Simulation summary

Formula	Space group	System	Theory	Remark	Result	measured
V3O7	C2/m	-	r2SCAN	the magnetic order is undecided	maximum local magnetic moment 0.44 Bohr magnetons; saturation magnetization 0.09 T; absolute spin polarisation at the Fermi level 100 %; energy advantage of parallel spin alignment over the best alternative arrangement 2 meV per magnetic atom	-
Bi2CuGeO6	No. 15	-	r2SCAN	-	maximum local magnetic moment 0.64 Bohr magnetons; saturation magnetization 0.00 T; energy advantage of parallel spin alignment over the best alternative arrangement -4 meV per magnetic atom	-
NaCl-type scandium monosulphide	-	-	derived from r2SCAN and from the RPA on formation and cohesion (on PBE's orbitals)	-	random-phase approximation (RPA) correction to the energy of formation 0.07 eV per atom	-
Cs2AuBr	No. 225	-	r2SCAN+rVV10	-	atomic volume 38.0 Å3/atom	-
B1 scandium(III) nitride	-	-	r2SCAN	-	volumetric mass density 4.30 g/cm³; formation energy ΔEcp relative to the most competing phases -280 meV per atom; E_coh per atom 6.59 eV per atom	density 4.2 g/cm³, cohesive energy 6.7 eV per atom (rock-salt)
TaCo3B2	Cmmm	no spin	PBE	-	enthalpy of formation -0.47 eV per atom	-
CaCoO2	No. 166	double counting: following, kelvin: 600	PBEsol+DMFT at 600 K	-	magnetic-ion character at the poorer band edge in DMFT, set to 0 if gapless or if a wide band determines the gap 79 %; DMFT lasting moment m averaged over the Co sites 2.9 Bohr magnetons	-
CsAgCrTe2	Cccm	-	r2SCAN+rVV10	-	atomic volume 31.4 Å3/atom	-
Zr2Pb15S3	No. 187	-	r2SCAN	-	maximum local magnetic moment 0.18 Bohr magnetons; saturation magnetization 0.00 T; absolute spin polarisation at the Fermi level 0.0 %; energy advantage of parallel spin alignment over the best alternative arrangement -11 meV per magnetic atom	-
tungsten(III) fluoride	No. 221	-	HSE06+D3	-	atomic volume 17.0 Å3/atom	-
lithium bromide	No. 216	-	r2SCAN	-	atomic volume 25.0 Å3/atom	LiBr (Fm-3m): volume 20.81 Å³/atom (diffraction)
Ag(NH3)Br	No. 11	-	HSE06	-	calculated min. direct gap 3.78 eV	-